How well do first-principles methods describe rhombohedral C60 polymer (C) (R-3m)?

Volume. Calculations give 9.84 Å³/atom with HSE06+D3 and 9.87 Å³/atom with r²SCAN+rVV10. Measurements give 9.95 Å³/atom (diffraction).